DFT results

As2PCl (P3m1) | DFT (LDA) | computed band gap: 0.00 eV
InAl2Sb3 (P3m1), +0.5% [0001] uniaxial strain | WC | computed band gap: 0.58 eV
Y2PBrCl2 (Pmmm) | DFT-PBEsol | computed band gap: 0.00 eV
HfTa2NbC4 (Cmmm), +1.5% [100] uniaxial strain | DFT-PBE | computed band gap: 0.00 eV
SnCdSSe, nanosheet | AM05 | computed band gap: 0.72 eV
Mo2S3Se (Pmm2) | hybrid DFT (HSE06) | computed band gap: 1.26 eV; vs observed: Mo2S3Se (alloy, P63/mmc): optical gap 1.79 eV (1 layer, photoluminescence)
ScInO3 (P63/mmc) | hybrid DFT (HSE06) | computed band gap: 3.73 eV
PtRh3CuAl3 (P4mm) | DFT (r2SCAN) | computed band gap: 0.00 eV
baddeleyite (ZrO2) | HSE06@PBE | computed band gap: 5.54 eV; vs observed: band gap 5.5 eV
SnSSe, sheet, on the lattice of PtSSe | HSEsol | computed band gap: 1.52 eV
CdAl2Se2Te2 (C2), +1.5% biaxial strain parallel to (001) | HSE06@PBE | computed band gap: 2.29 eV
SiGeS4 (P21) | HSE06@PBE | computed band gap: 2.88 eV
Zn4Se3Te (P3m1) | DFT-PBE | computed band gap: 0.46 eV
LaAlO3 (Imma), under biaxial strain of +3.6% in the (001) plane, other dimensions fixed | HSE06@PBE | computed band gap: 5.52 eV; vs observed: unstrained LaAlO3 (perovskite, R-3c): band gap 5.6 eV
Al2B4N5P (P3m1), under 1.5 GPa | PBEsol+D3 | computed band gap: 0.48 eV
AlB2N3 (Fmm2) | rev-vdW-DF2 | computed band gap: 2.79 eV